Computed values

LAK run on diamond-cubic Ge (Fd-3m) finished: V/N = 24.3 Å3/atom [measured: volume = 22.64 Å³/atom (298 K, diffraction)]
rev-vdW-DF2 run on GeSb2Te4 (R3m) finished: V/N = 31.2 Å3/atom